DFT results

Task: estimate the PBEsol result for MoPd4 (space group I4/m) (+3% biaxial strain in the (001) plane, other dimensions held).
Answer: density of states N(E) averaged over approximately EF ± 0.2 eV 0.852 states/eV per atom, elastic strain energy 36.79 meV atom⁻¹ and average in-plane normal stress (+ tensile, − compressive) 12.40 GPa

Q: What does HSE06 give for tetragonal Al3P2Sb (space group #115)?
A: The theoretical bandgap is 1.2 eV.

Q: What does HSE06 give for SrCaWMoO8 (space group I-4)?
A: The crystal density is 5.303 g/cc, the mean distance to the closest neighbouring atom is 1.896 angstrom, the lattice parameter a is 5.352 angstrom, the unit-cell edge length c is 11.71 angstrom and the average of the 8 shortest interatomic distances from the Ca site is 2.517 angstrom.

Q: What does PET-OMat-S (machine-learned potential) give for Ta2Nb2GeSi (space group P4mm) (on the lattice of Ta2Zr2GeSi)?
A: The lowest Γ-point phonon frequency excluding acoustic modes (imaginary reported as negative) is 59.77 cm-1.

Q: What does r2SCAN give for In3Ga2P5 (space group Imm2)?
A: The theoretical minimum direct energy gap is 1.318 eV.

Task: estimate the r2SCAN+rVV10 result for Cs2MgCdBr6 (space group Fm-3m) (remark: doubtful: it includes the strain energy of another functional's geometry).
Answer: formation enthalpy -1.9 eV per atom

Q: What does LDA give for rhombohedral SrGeF (space group #166)?
A: The average volume per atom is 20 Å3/atom.

Q: What does r2SCAN+D3(BJ) give for alpha-AuO2F6 (at 3 GPa)?
A: The lattice parameter a is 4.781 angstrom, the unit cell dimension b is 4.860 angstrom, the unit-cell edge length c is 4.887 angstrom, the crystal density is 5.388 g/cc, the mean distance to the closest neighbouring atom is 1.733 angstrom and the minimum distance from O to its nearest neighbors is 1.134 angstrom.
When AuO2F6 (P-1) is measured, a = 4.935, b = 4.98, c = 5.013 Å (single crystal, 151 K, single-crystal X-ray diffraction, on the paper's own axes).